{"compound": "SnPt3S4Se4", "space_group": "P2/m", "system": "neutral S-on-Pt antisite (SPt) (site 3 of 3), 24-atom cell, from the pure elements", "method": "SevenNet-l3i5 (machine-learned potential)", "remark": "doubtful: it includes the strain energy of another functional's geometry", "E_f [eV]": 2.79}
{"compound": "ferroelectric LiNbO3", "space_group": "R3c", "experimental value": "bulk modulus = 115.4 GPa (single crystal, 298 K, constant E, Reuss value from measured single-crystal elastic constants)", "method": "r2SCAN", "bulk modulus [GPa]": 117}
{"compound": "CaCdF4(101)", "space_group": "P4/mmm", "system": "9.5 Å film", "method": "PET-MAD-S 1.6 (machine-learned potential)", "surface energy [J/m²]": 0.50}
{"compound": "Ge3Si3N8", "space_group": "R3", "system": "neutral Ge self-interstitial (Ge_i), 28-atom cell", "method": "PBE0@PBE", "theoretical widest DOS gap near the Fermi level E_F [eV]": 2.965, "theoretical occupied-unoccupied gap [eV]": 2.965}
{"compound": "rhombohedral WS2", "system": "atomically thin sheet, 2 layers", "experimental value": "WS2 (R3m): optical gap = 1.95 eV (film, 1 layer, 295 K, micro-photoluminescence peak)", "method": "HSE06@PBE", "theoretical bandgap energy [eV]": 1.99}
{"compound": "Hf2NbN3(001)", "space_group": "Immm", "system": "19.0 Å film", "method": "rVV10", "density of states N(E) averaged over approximately E_F ± 0.2 eV [states/eV per atom]": 0.417}
{"compound": "AuPt", "space_group": "P4/mmm", "method": "PBEsol", "average volume per atom [Å3/atom]": 16.1}
{"compound": "B2 KCl(110)", "space_group": "Pm-3m", "system": "10.8 Å film", "experimental value": "bulk KCl (phase not stated): band gap = 8.5 eV (approximate, exciton absorption not clearly separated, optical absorption)", "method": "HSE06@PBE", "theoretical bandgap energy [eV]": 5.45}
{"compound": "fluorite-type LuH2(110)", "space_group": "Fm-3m", "system": "8.8 Å film", "method": "PBEsol", "work function Φ [eV]": 1.99}
{"compound": "As2Se3", "space_group": "P2_1/c", "system": "atomically thin sheet, 1 layer", "method": "PBE+D3(BJ)", "E_vac − E_VBM [eV]": 5.23}
{"compound": "AuCu2AsSe2S2", "space_group": "Cmm2", "method": "PBE", "average distance between Se and its 4 nearest neighbours [Å]": 2.496}
{"compound": "In2AlGaAs2Sb2", "space_group": "Pm", "method": "PBEsol+D3(BJ)", "remark": "doubtful: it includes the strain energy of another functional's geometry", "energy of mixing ΔE_mix (reference states: InGaAsSb and InAlAsSb, both in space group R3m) [meV atom⁻¹]": 0.790}
{"compound": "PbCdTe2", "space_group": "R3m", "system": "atomically thin sheet, 1 layer", "method": "vdW-DF-cx", "remark": "doubtful", "E_vac − E_CBM [eV]": 4.52}
{"compound": "rock-salt BaO(110)", "space_group": "Fm-3m", "system": "9.9 Å film", "method": "SevenNet-l3i5 (machine-learned potential)", "surface energy [J/m²]": 0.79}
{"compound": "zinc-blende ZnS(110)", "space_group": "F-43m", "system": "5.8 Å film", "experimental value": "bulk ZnS (zincblende, F-43m): band gap = 3.66 eV (300 K)", "method": "HSE06@PBE", "theoretical bandgap energy [eV]": 3.53}
{"compound": "Al2PAs", "space_group": "R3m", "system": "neutral vacant As site (VAs), under +4.5% of biaxial strain in the (0001) plane ({111} on the underlying cubic axes), 28-atom cell", "method": "r2SCAN+D3(BJ)", "net spin magnetic moment per cell [Bohr magnetons]": 1, "maximum local spin moment [Bohr magnetons]": 0.067}
{"compound": "SrMg", "space_group": "Cmmm", "method": "r2SCAN", "density of states N(E) averaged over approximately E_F ± 0.4 eV [states/eV per atom]": 0.853}
{"compound": "VCoSi(010)", "space_group": "Pnma", "system": "5.3 Å film", "method": "PBEsol", "surface energy [J/m²]": 3.29}
{"compound": "RuFeCl6", "space_group": "R3", "method": "rev-vdW-DF2", "a [Å]": 5.991, "unit-cell edge length c [Å]": 16.77, "mass density [g/cm³]": 3.533, "average nearest-neighbor distance [Å]": 2.352, "mean spacing of neighbouring layers [Å]": 5.588}
{"compound": "zinc-blende GaAs", "space_group": "F-43m", "system": "(110) surface, 22.0 Å film", "experimental value": "electron affinity = 4.07 eV (single crystal, (110) face, photoelectric threshold minus gap)", "method": "HSE06@PBE", "E_vac − E_CBM [eV]": 3.84}
{"compound": "orthorhombic NiGe(100)", "space_group": "Pnma", "system": "8.0 Å film", "method": "PBEsol", "density of states N(E) averaged over approximately E_F ± 0.2 eV [states/eV per atom]": 0.574}
{"compound": "BaSrTi2O6", "space_group": "I4mm", "system": "V substituting for Ti, 1 in 6", "method": "PBEsol", "remark": "doubtful", "unit-cell edge length c [Å]": 7.846}
{"compound": "HfSSe", "space_group": "C2/m", "method": "SevenNet-l3i5+D3(BJ) (machine-learned potential)", "average volume per atom [Å3/atom]": 23.1}
{"compound": "greenockite (CdS)", "system": "(10-10)-oriented surface, 14.5 Å film", "experimental value": "CdS (P63mc): ionisation energy = 7.26 eV (photoemission)", "method": "PBE", "E_vac − E_VBM [eV]": 5.96}
{"compound": "wurtzite AlP(10-10)", "space_group": "P6_3mc", "system": "16.7 Å film", "method": "HSE06@PBE", "E_vac − E_VBM [eV]": 6.16}
{"compound": "BaSrCa8(110)", "space_group": "P4/m", "system": "18.6 Å film", "method": "LDA", "theoretical bandgap energy [eV]": 0.00}
{"compound": "Hf2ZrS2Se4", "space_group": "Cm", "system": "atomically thin sheet, 2 layers", "method": "TPSS", "E_vac − E_VBM [eV]": 5.83}
{"compound": "SiC3O8", "space_group": "C2", "method": "PBEsol", "electron band mass [m_0]": 2.66}
{"compound": "Au(100)", "space_group": "I4/mmm", "system": "5.1 Å film", "method": "RPBE", "density of states N(E) averaged over approximately E_F ± 0.2 eV [states/eV per atom]": 0.281}
{"compound": "Ge4SeS3", "space_group": "Pm", "method": "rev-vdW-DF2", "average volume per atom [Å3/atom]": 21.5}
{"compound": "ZnTe", "space_group": "F-43m", "experimental value": "electronic permittivity = 7.28", "method": "PBEsol", "remark": "doubtful", "ε_∞ (isotropic average)": 9.129}
{"compound": "Ag2ClBr", "space_group": "R-3m", "system": "Hg substituting for Ag, 1 in 14", "method": "PBEsol", "a [Å]": 3.971, "unit-cell edge length c [Å]": 19.20, "average of the 6 shortest interatomic distances from the doping site [Å]": 2.995, "ΔV_atom/V_atom [%]": 1.664}